At the rigid-ion Morse (force field) level, ilmenite NiTiO3 in R-3, #148 (biaxially strained by +1.2% in the (0001) plane) shows a strain energy of 3.792 meV atom⁻¹ and an average in-plane normal stress (+ tensile, − compressive) of 4.802 GPa.
At the GGA-PBE level, anatase-type ZrO2 in I41/amd (-2.25% uniaxial strain along [001]) shows a calculated lowest direct band-gap energy E_dir of 4.103 eV. As measured, unstrained ZrO2 (monoclinic, P21/c) has a smallest direct gap of 5.3 eV (electron energy loss spectroscopy).
According to PET-OMAD-S (machine-learned potential), ScPS4 in I-4 (remark: doubtful: it relaxed to a cell whose proportions differ from the given one's by over 8%; without LO-TO splitting) has a highest Γ-point phonon frequency of 537 cm⁻¹.
At the r²SCAN level, Zr2CSi in Pmmn, #59 shows a formation energy per atom of -0.76 eV atom⁻¹.
According to PET-OMat-S (machine-learned potential), InAlN2 in R3m (on the lattice of InGaN2) has a lowest Γ-point phonon frequency excluding acoustic modes (imaginary reported as negative) of 150.2 cm⁻¹.
At the DFT-LDA level, Pb2OF2 in C2/m (on the lattice of Sn2OF2) shows an average electron effective mass of 0.54 m0.
According to GGA-PBEsol, MnCdB4H16 in Cmm2 (on the lattice of MgCdB4H16) has a highest spin moment of any atom of 4.310 μ_B.
At the revPBE level, ordered Mg0.5Cd0.5S0.5Te0.5 in R3m, #160 (biaxially strained by +1% in the (11-20) plane) shows a calculated E_gap of 0.71 eV.
According to GGA-PBEsol, Sr2RuSnO6 in I4/m, #87 (10 GPa) has a cell parameter a of 5.467 Å, a cell parameter along the c axis of 7.999 Å, a density ρ of 6.821 g cm⁻³, an average nearest-neighbor distance of 2.071 Å, a shortest O nearest-neighbour distance of 1.958 Å and a d_max from O to its first coordination shell of 2.036 Å.
According to TPSS, Pb2BiVO6 in P4/mmm, #123 (6 GPa) (remark: not the ground state) has a magnetic moment of 0.11 μB per atom.
According to CHGNet 0.3.0 (machine-learned potential), ordered W0.5Mo0.5 in Cmmm, #65 (biaxially strained by +1.5% in the (010) plane) has a lowest Γ-point phonon frequency excluding acoustic modes (imaginary reported as negative) of 60.93 cm⁻¹.
At the PBE+D3(BJ) level, BiSb in P63/mmc shows a compression modulus of 53 GPa.
At the SevenNet-0 (machine-learned potential) level, MgCd3Zn2O6 in P3m1, #156 shows an average volume per atom of 14.6 Å³ per atom.
According to r²SCAN, Ge3Hf3N8 in P-6, #174 (biaxially strained by -3% in the (0001) plane) (remark: doubtful) has a strain energy of 21.91 meV atom⁻¹.
At the r²SCAN level, ordered Hf0.5Ti0.5GeO4 in C2/m, #12 (biaxially strained by -2% in the (010) plane) shows a cell parameter a of 8.970 Å, a b of 6.029 Å, a cell parameter along the c axis of 4.495 Å, a density ρ of 6.827 g cm⁻³, an average nearest-neighbor distance of 1.902 Å and a shortest Ti nearest-neighbour distance of 1.930 Å.
According to rSCAN, HfRh3 in Pm-3m, #221 (20 GPa) has an average volume per atom of 13.9 Å³ per atom. Experimentally, HfRh3 (Pm-3m) at ambient pressure has a volume of 14.96 Å³/atom (diffraction).
At the GGA-PBEsol level, orthorhombic Ba2LaCu3O7 (biaxially strained by +2% in the (001) plane) shows an average in-plane normal stress (+ tensile, − compressive) of 4.917 GPa.
At the GGA-PBE level, PbSi4C5 in R3m, #160 (remark: doubtful) shows a mean high-frequency relative permittivity of 8.514.
At the GGA-PBE level, ordered AlP0.75Sb0.25 in Amm2, #38 shows a formation energy per atom of -0.45 eV atom⁻¹.
At the MACE-MPA-0 (machine-learned potential) level, AlPt in R-3m, #166 shows a formation energy per atom of -0.77 eV atom⁻¹. In experiments on AlPt (P213), the formation enthalpy is -47.95 kcal/mol (298 K).
According to GGA-PBEsol, ordered Ba0.5Sr0.5HfO3 in P4/mmm, #123 has a cell parameter a of 5.847 Å, a cell parameter along the c axis of 4.132 Å, a density ρ of 7.969 g cm⁻³, an average nearest-neighbor distance of 2.236 Å, a shortest Sr nearest-neighbour distance of 2.905 Å and a d_max from Sr to its first coordination shell of 2.923 Å.
According to rev-vdW-DF2, ordered W0.5Mo0.5Te2 in C2/m, #12 (uniaxial strain ∥ [001]: -0.8%) has a strain energy of 0.656 meV atom⁻¹ and a longitudinal stress in uniaxial tension (+) or compression (−) of -0.994 GPa.
At the GGA-PBEsol level, Hf2TiGeO8 in Cm, #8 (biaxially strained by +0.5% in the (001) plane) shows a strain energy of 0.560 meV atom⁻¹ and an average in-plane normal stress (+ tensile, − compressive) of 1.534 GPa.
According to HSE06@PBE, wurtzite InP in P6_3mc, #186 (biaxially strained by -3% in the (11-20) plane) has a calculated E_gap of 1.54 eV. Measurements on InP (P63mc) find a band gap of 1.42 eV (nanostructure, 300 K, photoluminescence).